According to r2SCAN+U and HSE06, monoclinic HfVO4 (C2/m) has an optical permittivity ε_opt of 4.18, a lattice contribution to the static dielectric constant of 9.91, a refractive index n of 2.04, a double refraction of 0.100, a reflectance in the transparent region below the gap of 0.118 and a clamped-ion polarisability of 9.57 Å³ per formula unit.
According to PBEsol+U, trigonal LaRhSbO6 (P312) has an optical permittivity ε_opt of 5.82, a lattice contribution to the static dielectric constant of 10.5, a refractive index n of 2.41, a double refraction of 0.275, a reflectance in the transparent region below the gap of 0.171 and a clamped-ion polarisability of 18.1 Å³ per formula unit.
At the r²SCAN level, hexagonal Ba2CuZn2P3 (P63/mmc) shows an optical permittivity ε_opt of 10.9, a lattice contribution to the static dielectric constant of 9.04, a refractive index n of 3.30, a double refraction of 0.270, a reflectance in the transparent region below the gap of 0.286 and a clamped-ion polarisability of 33.1 Å³ per formula unit.
According to r²SCAN, high-temperature Ru2Ge3 (remark: has imaginary modes) has an optical permittivity ε_opt of 23.1, a refractive index n of 4.81, a double refraction of 0.264, a reflectance in the transparent region below the gap of 0.430, a clamped-ion polarisability of 16.0 Å³ per formula unit and a maximum polar-mode LO frequency ω_LO of 351 1/cm.
According to HSE, rhombohedral bismuth sulphide (R-3m) has an optical permittivity ε_opt of 11.2, a refractive index n of 3.35, a double refraction of 0.855, a reflectance in the transparent region below the gap of 0.292 and a clamped-ion polarisability of 24.1 Å³ per formula unit. Measurements on Bi2S3 (orthorhombic, Pnma) find an electronic permittivity of 10.9.
At the r2SCAN+U and HSE06 level, tetragonal MoSb4O12 (I4/mmm) shows an optical permittivity ε_opt of 4.20, a lattice contribution to the static dielectric constant of 7.82, a refractive index n of 2.05, a double refraction of 0.131, a reflectance in the transparent region below the gap of 0.118 and a clamped-ion polarisability of 26.3 Å³ per formula unit.
At the r2SCAN and r2SCAN+rVV10 level, monoclinic AlAsSe3 (C2/m) shows an optical permittivity ε_opt of 6.41, a lattice contribution to the static dielectric constant of 2.32, a refractive index n of 2.53, a double refraction of 0.554, a reflectance in the transparent region below the gap of 0.188 and a clamped-ion polarisability of 20.3 Å³ per formula unit.
According to HSE, monoclinic dicesium oxalate (P21/c) has an optical permittivity ε_opt of 2.39, a refractive index n of 1.55, a double refraction of 0.023, a reflectance in the transparent region below the gap of 0.046 and a clamped-ion polarisability of 11.7 Å³ per formula unit.
According to HSE, tetragonal strontium amide (I41/amd) has an optical permittivity ε_opt of 2.57, a refractive index n of 1.60, a double refraction of 0.009, a reflectance in the transparent region below the gap of 0.054 and a clamped-ion polarisability of 6.77 Å³ per formula unit.
According to HSE, MgCd4O5 (I4/mmm) has an optical permittivity ε_opt of 4.74, a refractive index n of 2.18, a double refraction of 0.031, a reflectance in the transparent region below the gap of 0.137 and a clamped-ion polarisability of 16.5 Å³ per formula unit.
According to r2SCAN and r2SCAN+rVV10, monoclinic Ag2CdSiTe3S (Cm) has an optical permittivity ε_opt of 8.40, a lattice contribution to the static dielectric constant of 2.81, a refractive index n of 2.90, a double refraction of 0.150, a reflectance in the transparent region below the gap of 0.237 and a clamped-ion polarisability of 38.6 Å³ per formula unit.
According to r²SCAN, rhombohedral CaBi2PtO6 (R3) has an optical permittivity ε_opt of 6.20, a lattice contribution to the static dielectric constant of 45.9, a refractive index n of 2.49, a double refraction of 0.053, a reflectance in the transparent region below the gap of 0.182 and a clamped-ion polarisability of 21.5 Å³ per formula unit.
At the r2SCAN and r2SCAN+rVV10 level, rhombohedral Ba6N2Te3 (R-3c) shows an optical permittivity ε_opt of 6.22, a lattice contribution to the static dielectric constant of 13.9, a refractive index n of 2.49, a double refraction of 0.025, a reflectance in the transparent region below the gap of 0.183 and a clamped-ion polarisability of 56.3 Å³ per formula unit.
According to r²SCAN, monoclinic Ba2BiO4 (C2) has an optical permittivity ε_opt of 7.20, a lattice contribution to the static dielectric constant of 19.5, a refractive index n of 2.68, a double refraction of 0.779, a reflectance in the transparent region below the gap of 0.209 and a clamped-ion polarisability of 20.8 Å³ per formula unit.
At the r²SCAN level, rhombohedral Sr4MgRe2O12 (R-3m) (remark: has imaginary modes) shows an optical permittivity ε_opt of 4.52, a refractive index n of 2.13, a double refraction of 0.009, a reflectance in the transparent region below the gap of 0.130, a clamped-ion polarisability of 30.5 Å³ per formula unit and a maximum polar-mode LO frequency ω_LO of 869 1/cm.
At the HSE level, BeF2 (P6222) shows an optical permittivity ε_opt of 1.69, a refractive index n of 1.30, a double refraction of 0.002, a reflectance in the transparent region below the gap of 0.017 and a clamped-ion polarisability of 1.63 Å³ per formula unit. In experiments on BeF2 (amorphous), the refractive index is 1.275 (visible light, printed wavelength doubtful).
At the r2SCAN+U and HSE06 level, monoclinic Bi2FeSnO6 (P21/c) shows an optical permittivity ε_opt of 5.58, a lattice contribution to the static dielectric constant of 80.4, a refractive index n of 2.36, a double refraction of 0.068, a reflectance in the transparent region below the gap of 0.164 and a clamped-ion polarisability of 18.8 Å³ per formula unit.
At the r2SCAN and r2SCAN+rVV10 level, monoclinic sodium yttrium chloride (P21/c) shows an optical permittivity ε_opt of 2.69, a refractive index n of 1.64, a double refraction of 0.010, a reflectance in the transparent region below the gap of 0.059, a clamped-ion polarisability of 20.9 Å³ per formula unit and a maximum polar-mode LO frequency ω_LO of 318 1/cm.
According to r²SCAN, trigonal barium tetragermanate (P321) has an optical permittivity ε_opt of 3.24, a lattice contribution to the static dielectric constant of 7.28, a refractive index n of 1.80, a double refraction of 0.020, a reflectance in the transparent region below the gap of 0.082 and a clamped-ion polarisability of 19.0 Å³ per formula unit. Experiment gives it a refractive index of 1.797 (at 589 nm, in the basal plane, polarizing microscope).
According to HSE, tetragonal silver tantalate has an optical permittivity ε_opt of 5.36, a refractive index n of 2.32, a double refraction of 0.016, a reflectance in the transparent region below the gap of 0.157 and a clamped-ion polarisability of 8.59 Å³ per formula unit.
According to HSE, orthorhombic Na2PtSe2 (Cmc21) has an optical permittivity ε_opt of 6.15, a refractive index n of 2.48, a double refraction of 0.852, a reflectance in the transparent region below the gap of 0.181 and a clamped-ion polarisability of 17.0 Å³ per formula unit.
According to r²SCAN, cubic strontium zirconium trioxide (remark: has imaginary modes) has an optical permittivity ε_opt of 4.20, a refractive index n of 2.05, a double refraction of 0.000, a reflectance in the transparent region below the gap of 0.119, a clamped-ion polarisability of 8.79 Å³ per formula unit and a maximum polar-mode LO frequency ω_LO of 766 1/cm.
At the r²SCAN level, monoclinic AgTeO3 (P21/m) shows an optical permittivity ε_opt of 5.05, a lattice contribution to the static dielectric constant of 19.8, a refractive index n of 2.25, a double refraction of 0.135, a reflectance in the transparent region below the gap of 0.148 and a clamped-ion polarisability of 9.48 Å³ per formula unit.
According to r²SCAN, α-calcium pentafluoroaluminate (C2/c) has an optical permittivity ε_opt of 1.96, a lattice contribution to the static dielectric constant of 3.73, a refractive index n of 1.40, a double refraction of 0.005, a reflectance in the transparent region below the gap of 0.028 and a clamped-ion polarisability of 5.27 Å³ per formula unit.
According to r2SCAN and r2SCAN+rVV10, HfGeSe3 (Pnma) has an optical permittivity ε_opt of 8.40, a lattice contribution to the static dielectric constant of 9.11, a refractive index n of 2.90, a double refraction of 0.591, a reflectance in the transparent region below the gap of 0.237 and a clamped-ion polarisability of 22.1 Å³ per formula unit.
According to r²SCAN, rhombohedral BaAl2Sb2O7 (R32) has an optical permittivity ε_opt of 3.26, a lattice contribution to the static dielectric constant of 4.94, a refractive index n of 1.80, a double refraction of 0.110, a reflectance in the transparent region below the gap of 0.082 and a clamped-ion polarisability of 21.2 Å³ per formula unit.
According to r²SCAN, LiF (Fm-3m) has an optical permittivity ε_opt of 1.99, a lattice contribution to the static dielectric constant of 6.52, a refractive index n of 1.41, a double refraction of 0.000, a reflectance in the transparent region below the gap of 0.029 and a clamped-ion polarisability of 0.94 Å³ per formula unit. In the lab, it shows an electronic permittivity of 1.92 (rocksalt, long-wavelength electronic) and a refractive index of 1.445 (single crystal, at 193.5 nm).
According to r2SCAN and r2SCAN+rVV10, K6InTe4Cl (P63mc) has an optical permittivity ε_opt of 3.94, a lattice contribution to the static dielectric constant of 3.89, a refractive index n of 1.98, a double refraction of 0.022, a reflectance in the transparent region below the gap of 0.109 and a clamped-ion polarisability of 51.7 Å³ per formula unit.
At the HSE level, Ca4PdO6 (R-3c) shows an optical permittivity ε_opt of 4.33, a refractive index n of 2.08, a double refraction of 0.060, a reflectance in the transparent region below the gap of 0.123 and a clamped-ion polarisability of 17.5 Å³ per formula unit.
At the HSE level, tetragonal Zn2SnGeP4 (I-4) shows an optical permittivity ε_opt of 9.72, a refractive index n of 3.12, a double refraction of 0.024, a reflectance in the transparent region below the gap of 0.265 and a clamped-ion polarisability of 30.2 Å³ per formula unit.
At the HSE level, ZnInAlF6 (Imma) shows an optical permittivity ε_opt of 2.51, a refractive index n of 1.58, a double refraction of 0.046, a reflectance in the transparent region below the gap of 0.051 and a clamped-ion polarisability of 10.1 Å³ per formula unit.
According to HSE, orthorhombic Bi3NF6 (Pbcm) has an optical permittivity ε_opt of 3.73, a refractive index n of 1.93, a double refraction of 0.138, a reflectance in the transparent region below the gap of 0.101 and a clamped-ion polarisability of 17.5 Å³ per formula unit.